* KRb3Li4Te4 (space group I4mm), -0.5% biaxial strain in the (001) plane: PBEsol computed E$_{gap}$ 2.32 eV
* Ta3NbW2Cu2 (space group Pmm2): r2SCAN computed E$_{gap}$ 0.00 eV
* CH$_4$N$_2$S (space group Pmc2$_1$, No. 26): PBE0 computed E$_{gap}$ 5.34 eV
* NiRh$_4$Ti$_3$ (space group P4/mmm, No. 123): revTPSS computed E$_{gap}$ 0.00 eV
* CdGeO$_3$ (space group Pnma, No. 62), with the lattice vectors of CdSnO$_3$: HSE06 computed E$_{gap}$ 1.38 eV
* Sn$_2$NbTe$_3$SSe$_2$ (space group Cm, No. 8): rVV10 computed E$_{gap}$ 0.00 eV
* SnCuY$_3$Se$_7$ (space group P6$_3$, No. 173): HSE06 computed E$_{gap}$ 2.00 eV
* CaInLaTe$_3$ (space group Cmcm, No. 63): PBEsol computed E$_{gap}$ 0.65 eV
* Bi2YS4Cl (space group C2/m), at 0.5 GPa: HSE06 computed E$_{gap}$ 2.49 eV
* UCoP2 (space group I4/mmm): HISS computed E$_{gap}$ 0.00 eV
* Cu$_2$LiSc$_2$ (space group I4/mmm, No. 139): HSE06 computed E$_{gap}$ 0.00 eV
* C$_{13}$H$_{16}$Ru (space group P2$_1$2$_1$2$_1$, No. 19), pressurized to 8 GPa: HSE06+D3 computed E$_{gap}$ 4.18 eV
* AsOF (space group Pnma, No. 62): r²SCAN+D3(BJ) computed E$_{gap}$ 4.54 eV
* CrMgF$_5$ (space group C2/c, No. 15), udud magnetic order: HSE06 computed E$_{gap}$ 5.29 eV
* Na$_2$H$_4$InO$_4$Cl (space group P4/nmm, No. 129): WC computed E$_{gap}$ 3.38 eV
* Pb$_2$SeS (space group P4/mmm, No. 123), biaxially strained by +1.5% in the (001) plane: LDA computed E$_{gap}$ 0.00 eV [experimental value: unstrained PbS0.5Se0.5 (alloy, Fm-3m): band gap 0.33 eV (300 K)]
* A15 AuV$_3$: HSE03 computed E$_{gap}$ 0.00 eV [experimental value: band gap 0 eV (A15, a metal, no gap)]
* NbCu7 (space group Fm-3m), +1.6% biaxial strain in the (001) plane: r2SCAN computed E$_{gap}$ 0.00 eV
* Pt$_2$HfSe$_5$Te (space group P3m1, No. 156), biaxially strained by -0.75% in the (0001) plane: r²SCAN+rVV10 computed E$_{gap}$ 0.00 eV
* Hg$_4$BeTe$_5$ (space group I-4, No. 82), biaxially strained by +2.4% in the (001) plane: mBJ computed E$_{gap}$ 0.48 eV
* Pd$_6$Zn$_2$B (space group Fm-3m, No. 225), with the lattice vectors of Mg$_2$Pd$_6$B: HSE06 computed E$_{gap}$ 0.00 eV
* Ga$_6$PAs$_5$ (space group C2, No. 5), under uniaxial strain of +2% in the [100] direction: LDA computed E$_{gap}$ 0.26 eV
* CrCs$_4$Se$_4$ (space group I-42m, No. 121), with the lattice vectors of Cs$_4$CrTe$_4$: MS2 computed E$_{gap}$ 1.50 eV
* HfHgGa2 (space group P4/mmm): HSEsol computed E$_{gap}$ 0.00 eV
* Hf2TiTe6 (space group C2/m), +1% biaxial strain in the (100) plane: HSE06+D3(BJ) computed E$_{gap}$ 0.00 eV
* Co4FePtNi12 (space group P-1), -2% uniaxial strain along [100]: HSE06 computed E$_{gap}$ 0.00 eV
* Sc$_5$Ge$_3$ (space group P6$_3$/mcm, No. 193): HISS computed E$_{gap}$ 0.00 eV
* C2Cl4N3P (space group Cmcm), at 4 GPa: HSE06+D3(BJ) computed E$_{gap}$ 4.54 eV
* AlPt$_2$Pd$_4$La$_2$ (space group C2/m, No. 12): HSE06 computed E$_{gap}$ 0.00 eV
* Sr4ZnCdSn4O2S12 (space group P-4): HSE06 computed E$_{gap}$ 3.16 eV
* CrWB8 (space group Pmn21): r2SCAN computed E$_{gap}$ 0.00 eV
* CoHf$_4$Zr (space group P4/mmm, No. 123), under uniaxial strain of +1.2% in the [001] direction: SCAN+rVV10 computed E$_{gap}$ 0.00 eV